Computed values

1. ordered HgTe0.5Se0.5 [P-4m2]: LAK mixing enthalpy with respect to F-43m HgSe and F-43m HgTe 9.943 meV atom⁻¹
2. ordered Sn0.5Si0.5O2 [C2]: HSE06 calculated bandgap energy 4.2 eV
3. Si2CGe (11-20) surface [R3m], 5.1 Å thick film: PBEsol (remark: doubtful: it includes the strain energy of another functional's geometry) surface energy γ 0.8 J/m2
4. HfTiVN3 [P3m1], neutral V vacancy, 24-atom cell, from the pure elements: PET-OMat-S (machine-learned potential) formation energy 1.3 eV
5. Ga4AlPAs4 [I-4m2], (100) surface, 4.0 Å film: HSE06 calculated bandgap energy 2.3 eV
6. Bi2Sb2Te5Se (0 1 0) surface [Cm], 6.4 Å thick film: LDA electron affinity 4.5 eV
7. YbMg2Bi2 [P-3m1], neutral bismuth vacancy, in-plane strain: -1.2% biaxial, plane: (0001), cell size: 30 atoms, μ_i = μ_i(pure element): r2SCAN+rVV10 (remark: doubtful: it includes the strain energy of another functional's geometry) formation energy 3.3 eV
8. ZrTiCoSi2 [I-4m2], (100) surface, 3.8 Å film: r2SCAN mean density of states in a window of roughly ±0.2 eV centred on E_F 0.473 states/eV per atom, spin polarisation near the Fermi level -22.67 %, largest local spin magnetic moment μ_spin 0.488 μ_B
9. La2Ni2In (1 0 0) surface [P4/mbm], 7.5 Å thick film: PBEsol workfunction 2.7 eV
10. silicon(IV) selenide (SiSe2) [I-42d], (1 1 0) facet, 6.0 Å thick film: AM05 electron affinity 4.2 eV
11. Na4ScNbN4 [P2/m]: PBEsol mean density of states in a window of roughly ±0.4 eV centred on E_F 0.342 states/eV per atom
12. SnSb2Te4 [R-3m]: rev-vdW-DF2 V/N 33 A^3/atom; vs expt.: volume = 31.94 Å³/atom (diffraction)
13. ThRu2 [I4_1/amd], neutral ruthenium antisite on the thorium site, +1% biaxial (001) strain, 24-atom supercell, Th-rich conditions: r2SCAN formation energy 2.8 eV
14. NaCl-type sodium bromide (0 0 1) surface, 9.1 Å thick film: r2SCAN ionization potential (IP) 6.7 eV
15. MgCdAl3GaO8 [R3m]: PBEsol mixing enthalpy with respect to F-43m MgCdGa4O8 and F-43m MgCdAl4O8 3.416 meV atom⁻¹
16. ZrSSe [C2/m], sheet, 1 layer: rev-vdW-DF2 electron affinity 5.4 eV